First-principles data

Formula & Space group & Case & observed & Method & Remark & Electron work function [eV] \\
\hline
TaMo₃N₄ & - & (101̄0) slab, approximately 7 Å thick, with C on the outermost N sites & - & DFT (LDA) & - & 5.04 \\
WGeSi & I4mm, No. 107 & (100) face, 6.6 Å thin film & - & WC & - & 4.71 \\
Ni₂GeSi & - & (010) slab, about 12 Å thick, orientation given in the ordered crystal's axes, with tantalum in place of the outermost germanium & - & DFT (LDA) & - & 4.69 \\
FeSe & P4/nmm, No. 129 & 2D sheet, 3 layers thick & FeSe (P4/nmm): work function = 5.05 eV (on the (001) face, by laser photoemission, on a cleaved crystal) & RPBE & doubtful & 4.25 \\
2H-Au & - & (0001) face, 7.3 Å thin film & Au (Fm-3m): work function = 5.3 eV (approximate) & DFT-PBE & doubtful: the k-mesh, or the interpolation on it, may be too coarse & 5.30 \\
TaNb3C2S4 & - & sheet & - & DFT-PBEsol & doubtful & 5.60 \\
Hf₃ZrN₄ & Imm2, No. 44 & (100) face, 4.7 Å thin film & - & DFT-r2SCAN & - & 3.90 \\
BiSbSeTe2 & - & As substituting for Te (site 2 of 4) in a sheet, 1 in 8 & - & PBE+D3(BJ) & doubtful & 5.09 \\
CuBiOTe & P4/nmm & (100) surface, 6.0 Å film & - & DFT-PBEsol & - & 3.64 \\
VMo₄ & Fmmm, No. 69 & (010) face, 6.7 Å thin film & - & vdW-DF-cx & - & 4.50 \\
MoCrSi₂ & P2₁, No. 4 & (001) face, 4.7 Å thin film & - & DFT-PBEsol & - & 4.19 \\
Cu₃Pt & Pm3̄m, No. 221 & (111) face, 10.6 Å thin film & - & DFT-PBE & doubtful: the k-mesh, or the interpolation on it, may be too coarse & 5.03 \\
hcp Pd & - & (0001) face, 4.6 Å thin film & Pd (Fm-3m): work function = 4.96 eV (298 K, photoelectric) & PW91 & - & 5.19 \\
HfWC & - & (112̄0) slab, approximately 8 Å thick, with Zr on the outermost Hf sites & - & DFT (LDA) & - & 3.62 \\
Ir & - & (111) slab, approximately 11 Å thick, with Ru on the outermost Ir sites & - & DFT-r2SCAN & - & 5.09 \\
LaRhSi₃ & I4mm, No. 107 & (100) face, 4.2 Å thin film & - & DFT-r2SCAN & - & 4.11 \\